## 10^19.6 cm⁻³ Ga-doped Ge–40 at.% Si grown at a temperature of 750 °C
VASP (PBEsol) results
remark: an upper limit
log10(compensating charge concentration [cm^-3]): 12

## SrBi2O6 (space group P-31m)
G₀W₀@r2SCAN results
calculated G0W0 band gap: 3.12 eV
expt.: band gap = 1.93 eV (PbSb2O6 type)

## 4H-SiC, doped with 10^19.4 cm⁻³ Al, grown at 1800 °C with anion share 1 and 10^−1 bar of hydrogen, annealed at 1200 °C
Our DFT code (r2SCAN) results
remark: hydrogen from H2 or its compound with the anion, whichever gives it the lower chemical potential
log₁₀ of the hole density in cm⁻³: 18.64
acceptor ionization energy: 0.160 eV
log10(compensating charge concentration [cm^-3]): 13.38
supersaturation Δμ: -0.735 eV

## CuInSe2:Cd (N_Cd = 10^18 cm⁻³, T_growth = 450 °C, anion share = 0.8, Cu share = 0.5)
Our DFT code (r2SCAN) results
log₁₀ of the hole density in cm⁻³: 20.86
log10(compensating charge concentration [cm^-3]): 17.69
supersaturation Δμ: -0.395 eV

## Ir3Ho5 (space group #193), (10-12) surface
DFT-r2SCAN results
workfunction: 3.16 eV

## ZnNi2Ge (space group #4)
DFT-PBE results
cell volume per atom: 12.6 Å3/atom

## Li8HgCd3Cl16 (space group Pmmm)
r2SCAN+rVV10 results
formation energy from the elements: -1.74 eV atom⁻¹

## Cu3Au-type Pt3Ti
DFT-PBE results
cell volume per atom: 15.4 Å3/atom
expt.: volume = 14.80 Å³/atom (diffraction)

## Rh3Au/Ir/Pt(111) at −1% strain, 150 °C
Our DFT code (PBE) results
d-band centre (ε_d): -1.88 eV
minimum exchange energy with the second layer: 0.13 eV
E_ads(CO): -1.82 eV
C–O stretch frequency of on-top CO: 2029 cm⁻¹

## PrFe2P2 (space group I4/mmm), (001) surface
RPBE results
RPBE molecular adsorption energy of N2: -0.17 eV

## IrOs3B4 (space group #187), H interstitial defect (H(i))
DFT-PBEsol results
interstitial hydrogen binding energy: -1.27 eV
volume change on inserting one H atom: 3.1 Å3
total magnetic moment of the cell with one extra H atom relative to the pristine cell: 0.00 μB

## Sn9Cu6Rh14 (space group #12)
DFT-PBEsol results
crystal density: 10.92 g/cm³
Fermi-level density of states: 0.48 per eV per atom